DFT results

Calculations on Sr4Zn3Ga (space group Pmm2) with PET-MAD-S 1.6 (machine-learned potential) yield a cell volume per atom of 31.1 Å³ per atom.
With GGA-PBEsol, we obtain for FeIr2 (space group Fmmm) a cell volume per atom of 13.0 Å³ per atom.
With r²SCAN, we obtain for Bi2YS4Cl (space group C2/m) (external pressure of 1.5 GPa) a cell volume per atom of 23.9 Å³ per atom.
Calculations on ordered Hf0.5Ti0.5Ir2Zn (space group P4/mmm) (P4/mmm atomic arrangement with 100% mixed pairs) with GGA-PBEsol yield a cell volume per atom of 14.5 Å³ per atom.
Calculations on Hf6ZnBi2 (space group P-62m) with GGA-PBEsol yield a cell volume per atom of 21.3 Å³ per atom.
With OFR2, we obtain for Ce2Se2BrCl (space group P-4m2) (+1% uniaxial strain along [001]) a cell volume per atom of 24.8 Å³ per atom.
Calculations on CuSn2O3 (space group P4mm) (-1.5% strain applied along the [110] axis) with rev-vdW-DF2 yield a cell volume per atom of 16.2 Å³ per atom.
Calculations on LaNiIn (space group P-62m) with vdW-DF2 yield a cell volume per atom of 24.8 Å³ per atom.
Calculations on Cu2HgSnTe4 (space group Fmm2) with HSE06 yield a cell volume per atom of 30.4 Å³ per atom.
With GGA-PBEsol, we obtain for BaBiCuTe2Se (space group Cmc21) a cell volume per atom of 29.5 Å³ per atom.
Experimentally, unstrained YN (Fm-3m) has a volume of 14.50 Å³/atom (diffraction). With GGA-PBEsol, we obtain for B1 yttrium(III) nitride (+2% strain applied along the [001] axis) a cell volume per atom of 14.5 Å³ per atom.
Measurements on C4H10Cl2N10Zn (C2/c) at ambient pressure find a volume of 11.06 Å³/atom (120 K, diffraction). Calculations on C4H10Cl2N10Zn (space group C2/c) (at 4 GPa) with r2SCAN+rVV10 yield a cell volume per atom of 9.1 Å³ per atom.